{"formula": "Rh2O3", "sg": "R-3c", "experimental value": "band gap 1.4 eV (I)", "xc": "PBE0", "calculated band gap [eV]": 3.33}
{"formula": "rock-salt tin(II) telluride", "sg": "Fm-3m", "experimental value": "band gap 0.18 eV", "xc": "RPBE", "calculated band gap [eV]": 0.18}
{"formula": "MnI2", "sg": "P-3m1", "experimental value": "MnI2 (P-3m1): band gap 4.4 eV (film, 1 layer, scanning tunnelling microscopy and spectroscopy)", "xc": "revPBE", "remark": "it relaxed far from the starting structure", "calculated band gap [eV]": 1.82}
{"formula": "KAg2SbS3", "sg": "P-1", "case": "structure relaxed at the r²SCAN level", "xc": "r2SCANh", "calculated band gap [eV]": 2.58}
{"formula": "monoclinic strontium chromate", "case": "structure relaxed at the r²SCAN level", "experimental value": "band gap 2.45 eV (monazite-type, optical absorption)", "xc": "DD-r2SCANH with spin-orbit coupling", "calculated band gap [eV]": 5.67}
{"formula": "Na2CdSnS4", "sg": "C2", "case": "lattice parameters and atomic positions from r2SCAN+rVV10", "xc": "HISS", "calculated band gap [eV]": 3.46}
{"formula": "delta-NaAsSe2", "case": "lattice parameters and atomic positions from r2SCAN+rVV10", "experimental value": "NaAsSe2 (Pc): optical gap 1.87 eV (roughly, from a Tauc plot that assumes a direct gap, at room temperature, by diffuse reflectance, on a powder)", "xc": "r2SCAN0", "calculated band gap [eV]": 2.42}
{"formula": "Pb3Bi(PO4)3", "sg": "Cc", "case": "structure relaxed at the r²SCAN level", "xc": "LAK", "calculated band gap [eV]": 4.42}